Simulation summary

At the AM05 level, RhCu2 (Cmcm) shows a volume of 12.2 Å3/atom.
According to PET-OMat-S (machine-learned potential), rhombohedral Pb₂Sn₂MgTe₅ (R3m) has a formation energy from the elements of -0.44 eV atom⁻¹.
According to DFT (PBEsol), KLiZnS2 (I-4m2) (on the lattice of RbLiZnS2) has a mean distance to the closest neighbouring atom of 2.601 Å and an avg. NN distance at the K site (20 neighbors) of 3.724 Å.
According to r²SCAN+rVV10, trigonal HfNbPtS₆ (P3m1) (-1.5% (0001) biaxial strain) has a theoretical bandgap of 0.00 eV.
At the optB86b-vdW level, monoclinic PbCd₂SeTe₂ (Cm) (remark: doubtful: it includes the strain energy of another functional's geometry) shows a formation energy from the elements of -0.32 eV atom⁻¹.
According to vdW-DF, tetragonal Mo₂N (I4₁/amd) has a theoretical bandgap of 0.00 eV. When Mo2N (phase not stated) is measured, the band gap is 0 eV (a metal, no gap).
At the hybrid DFT (HSE06) level, tetragonal Zr₄Ti₄CuAg₃ (I4mm) shows a formation energy from the elements of -0.04 eV atom⁻¹.
According to hybrid DFT (HSE06), orthorhombic Ga₃AlPAs₃ (Pmm2) has a formation energy from the elements of -0.52 eV atom⁻¹.
According to BEEF-vdW, TiCo (Pm-3m) (-1.2% uniaxial strain along [111]) (remark: doubtful) has a net magnetic moment μ of 0.44 Bohr magnetons per atom.
According to r²SCANh, PbGeSi4N8 (I-4) (+3% shear strain between [100] and [001]) has a theoretical bandgap of 3.10 eV.
According to SevenNet-l3i5 (machine-learned potential), monoclinic CsRbAu₆Se₄ (Cm) has a formation energy from the elements of -0.32 eV atom⁻¹.
At the DFT (PBEsol) level, tetragonal Mg₃CdN₂O (P4/mmm) shows a bulk modulus of 119 GPa.
According to DFT (PBEsol), V3SnO8 (P2) (+1.5% biaxial strain in the (100) plane) has a volume of 10.3 Å3/atom.
At the DFT (r2SCAN) level, monoclinic Sr₂V₂O₇ (C2/m) shows a volume of 16.5 Å3/atom. As measured, Sr2V2O7 (P41) has a volume of 14.50 Å³/atom (diffraction).
According to hybrid DFT (HSE06), tetragonal V₄Fe₂NiPtSn₄ (I4̄) has a bulk modulus of 168 GPa.
According to DFT (PBEsol), orthorhombic BaAgCuSe₂ (Cmme) has a theoretical bandgap of 0.79 eV.
At the RPA@r²SCAN level, SiSe2 (P63/mmc) (remark: doubtful: it includes the strain energy of another functional's geometry) shows a total-energy difference E − E_I4̄2d of 575.9 meV/atom.
According to TASK, tetragonal BeMnTe₂ (I4̄2d) (remark: not the ground state) has an average electron effective mass of 1.63 m₀.
According to M05-2X, Sr4Zr3O10 (I4/mmm) (+3% uniaxial strain along [100]) has a theoretical bandgap of 8.08 eV.
According to r²SCAN+rVV10, orthorhombic Ru₂PtAgAl₆ (Amm2) has a theoretical bandgap of 0.00 eV.
At the DFT (PBEsol) level, tetragonal HfTi₂Zn₃ (P4/mmm) (remark: without LO-TO splitting) shows a top zone-centre optical mode of 248 1/cm.
At the OFR2 level, orthorhombic In₂AlAsSb₂ (F222) shows an electronic DOS in a window of about ±0.2 eV centered on the Fermi energy of 0.392 states/eV per atom.
At the MGGAC level, hexagonal Pt₅Cu (P6̄2m) ([0001]–[11̄00] shear strain: +5.4%) shows an electronic DOS in a window of about ±0.2 eV centered on the Fermi energy of 1.549 states/eV per atom.
At the DFT (r2SCAN) level, L12 Pd3Sn (Pm-3m) (-3% biaxial strain in the (111) plane) shows a lattice constant a of 3.965 Å, a crystal density of 11.69 g/cm^3, a mean distance to the closest neighbouring atom of 2.749 Å, a shortest Sn–neighbor distance in the first coordination shell of 2.749 Å, a longest Sn–neighbour distance in the first coordination sphere of 2.858 Å and a strain perpendicular to the (111) plane of 2.706 %. In the lab, unstrained Pd3Sn (Pm-3m) shows a = 3.968 Å (297 K, X-ray diffraction).